## MoSSe (space group Cm), sheet, 5 layers
PBE+D3(BJ) results
calculated band gap: 0.8 eV
experimental value: MoSSe (P3m1): optical gap 1.68 eV (film, 1 layer, photoluminescence)

## MgZn2O3 (space group Cm)
DFT (r2SCAN) results
formation energy per atom: -2.1 eV atom⁻¹

## anatase-type zirconium dioxide(100), 6.0 Å thick film
AM05 results
remark: doubtful: it includes the strain energy of another functional's geometry
γ_surf: 1.0 J/m2
experimental value: ZrO2 (monoclinic, P21/c): mean surface energy 2.9 J/m² (surface enthalpy, hydrated surface, averaged over facets, calorimetry on nanoparticles)

## wurtzite gallium(III) arsenide(11-20) (space group No. 186), 8.0 Å thick film
PW91 results
calculated band gap: 1.4 eV
experimental value: bulk GaAs (F-43m): band gap 1.42 eV (300 K, bulk)

## Mo3CrN4 (space group P-6m2), (11-20) surface, 5.6 Å film
DFT-PBE results
remark: doubtful
workfunction: 4.2 eV

## CaRh2 (space group Fd-3m), Pt substituting for Rh, 1 in 16
DFT-PBE results
lattice constant a: 7.571 angstrom
average distance from the impurity site to the 6 nearest atoms: 2.701 angstrom
relative change in volume per atom: 0.322 %

## Sc₂InN₃(001) (space group No. 71), 19.4 Å thick film
DFT-PBE results
valence band maximum below the vacuum level: 3.7 eV

## MgZnSnO₄ (space group No. 26)
DFT-PBE results
electron effective mass: 0.22 m₀

## cubic vanadium monocarbide(001), 6.3 Å thick film
DFT-PBE results
D(E) averaged from about 0.2 eV below to about 0.2 eV above EF: 0.603 states/eV per atom

## Nb₃V₂CN₄ (space group No. 38)
DFT (r2SCAN) results
lattice constant a: 2.791 angstrom
lattice parameter b: 2.901 angstrom
unit-cell edge length c: 24.93 angstrom

## cadmium selenide, thin film exposing the (10-10) face, thickness of about 11 Å, with substitution of the outermost Se by Te
HSE03 results
conduction band minimum below the vacuum level: 3.9 eV

## Cd₂Sn₃O₈(100) (space group No. 12), 10.6 Å thick film
DFT (r2SCAN) results
valence band maximum below the vacuum level: 6.5 eV

## Fe₅PtNi₄ (space group No. 47), Co_Ni defect (next to 8 Fe, 3 Ni and 1 Pt), 25% Co doping
DFT-PBE results
lattice constant a: 2.591 angstrom
lattice parameter b: 3.565 angstrom
unit-cell edge length c: 12.91 angstrom
average distance from the impurity site to the 12 nearest atoms: 2.553 angstrom
relative change in volume per atom: 0.043 %

## Ag₁₆Br₄SI₁₁ (space group No. 156)
DFT-PBEsol results
lattice constant a: 8.910 angstrom
unit-cell edge length c: 14.63 angstrom

## Sr₂ZrTiO₆(100) (space group No. 87), 8.5 Å thick film
DFT-PBE results
conduction band minimum below the vacuum level: 3.1 eV

## Ga₂AlAsSb₂(11-20) (space group No. 156), 6.4 Å thick film
DFT-PBE results
remark: doubtful: it includes the strain energy of another functional's geometry
γ_surf: 0.5 J/m2